{"formula": "rutile tin dioxide", "sg": "No. 136", "xc": "GGA-PBEsol", "CBM effective mass [m_0]": 0.18, "experimental value": "electron mass 0.3 m_e (density-of-states)"}
{"formula": "B2 AuZn", "case": "sheared by +4.5% between the [001] and [110] axes", "xc": "AM05", "DOS within ~0.2 eV of EF [states/eV per atom]": 0.243, "avg. Fermi velocity vF [10⁵ m/s]": 14.88}
{"formula": "Hf2 S5 Se1 Ta1", "sg": "No. 156", "case": "+2% strain applied along the [11̄00] axis", "xc": "PBE+D3(BJ)", "strain averaged over the two transverse directions [%]": -0.342}
{"formula": "sodium oxide", "sg": "No. 224", "case": "at the lattice parameters of Ag₂O", "xc": "HSEsol", "calculated lowest direct band-gap energy E_dir [eV]": 2.026}
{"formula": "Heusler Ni₂ZnGe", "case": "under 1.5 GPa pressure", "xc": "r²SCAN", "remark": "without LO-TO splitting", "top zone-centre optical mode [cm⁻¹]": 223}
{"formula": "Al2 As2 Ga1 P1", "sg": "No. 156", "case": "-1% strain applied along the [0001] axis", "xc": "GGA-PBEsol", "remark": "without LO-TO splitting", "top zone-centre optical mode [cm⁻¹]": 426}
{"formula": "Ag2 Ga1", "sg": "No. 189", "xc": "GGA-PBEsol", "a-axis length [Å]": 7.626, "cell parameter along the c axis [Å]": 2.904, "density [g/cm³]": 9.722, "avg. NN distance rNN [Å]": 2.704, "minimum first-shell distance around Ag [Å]": 2.661, "longest Ag bond length in the first coordination shell [Å]": 2.953}
{"formula": "Cl6 Cs4 Pb1", "sg": "No. 167", "xc": "HSEsol", "calculated E_gap [eV]": 5.22, "experimental value": "optical gap 4.37 eV (optical absorption)"}